First-principles data

hexagonal Ti4InSnC2 (P-6m2, No. 187) | PET-OMAD-S (machine-learned potential) | mean atomic volume 15 Å³ per atom
tetragonal VPt3Zn2 (P4/mmm, No. 123) | BLYP | mean density of states in a window of roughly ±0.2 eV centred on E_F 0.527 states/eV per atom
triclinic C16H4Cl4N4 (P-1, No. 2), +1% biaxial strain parallel to (010) | r2SCAN+D3(BJ)-ATM | mean atomic volume 13 Å³ per atom; vs measured: unstrained C16H4Cl4N4 (P-1): volume = 12.89 Å³/atom (296 K, diffraction)
tetragonal ordered MgTiIrIn0.5Al0.5 (P-4m2, No. 115), -1% biaxial strain parallel to (001) | DFT-HSE06 | mean atomic volume 16 Å³ per atom